First-principles data

According to GW (G₀W₀@r2SCAN), Cu3P (tricopper phosphide) (space group Pm-3m, #221) has a calculated band gap of 0.83 eV.
According to PET-OMAD-S+D3(BJ) (machine-learned potential), PbFCl-type bismuthyl bromide (remark: doubtful: it relaxed to a cell whose proportions differ from the given one's by over 8%) has a volume of 19.4 Å³/atom. Experimentally, it has a volume of 20.64 Å³/atom (diffraction).
At the DFT (LDA) level, hexagonal La2O2S (space group P-3m1) (+3% biaxial strain in the (0001) plane) shows a volume of 19.6 Å³/atom. Experiment gives unstrained La2O2S (P-3m1) a volume of 19.70 Å³/atom (diffraction).
According to MACE-MPA-0 (machine-learned potential), SnC2Si13 (space group P-42m) has an elastic constant C44 of 43.11 GPa, a Poisson's ratio (Hill average) of 0.316, a Vickers hardness (empirical estimate) of 4.847 GPa, a longitudinal speed of sound in a polycrystal of 6.399 km/s, a transverse speed of sound in a polycrystal of 3.322 km/s and an elastic Debye temperature of 421.4 K.
According to DFT-r2SCAN, NiPd3InBi (space group P3m1, #156) has an energy of formation of -0.19 eV/atom.
According to DFT-HSE06, Ta2Mo5Co (space group Pmmm, #47) has a calculated band gap of 0.00 eV.
At the EV93 level, Zr3Ru4Ge4 (space group Immm, #71) shows a density of states within about 0.4 eV of the Fermi level of 0.688 states/eV per atom.
According to DFT (LDA), CsSrBi (space group P4/nmm, #129) (at 1 GPa) has a hole mass (harmonic mean over directions) of 0.701 m_e.
According to r2SCAN+D3(BJ), ordered Hf0.4Zr0.6Se0.8Te1.2 (space group Cm, #8) has a lattice constant a of 24.19 Å, a lattice constant b of 3.886 Å, a lattice constant c of 9.449 Å, a density of 6.562 g/cm³, a mean distance to the nearest neighbour of 2.752 Å and a β of the conventional cell of 102.6 °.
According to DFT-r2SCAN, PuRuB4 (space group Cmmm, #65) (remark: not the ground state) has a net moment of 0.79 μB/atom.
According to DFT-PBEsol, MoCo5 (space group Cmmm, #65) has a longitudinal speed of sound in a polycrystal of 6.468 km/s, a transverse speed of sound in a polycrystal of 3.596 km/s and an elastic Debye temperature of 537.9 K.
According to PET-MAD-S 1.6 (machine-learned potential), Fr3KBr4 (space group Cmmm) (remark: doubtful: it relaxed to a cell whose proportions differ from the given one's by over 8%) has an energy of formation of -1.96 eV/atom.
At the optB86b-vdW level, Fe4Ir2GaSn (space group P-4m2, #115) shows a calculated band gap of 0.00 eV.
According to rVV10, CBr3F (space group Pnma) (at 3 GPa) has a volume of 21.7 Å³/atom.
At the DFT-PBEsol level, Ca3MnN3 (space group Cmcm, #63) (remark: not the ground state) shows a largest spin moment on one atom of 1.567 μB.
At the DFT-PBEsol level, Ba2SbBr (space group R-3m, #166) (remark: doubtful) shows a mean electronic relative permittivity of 7.355 and a long-wavelength refractive index (mean over directions) of 2.712.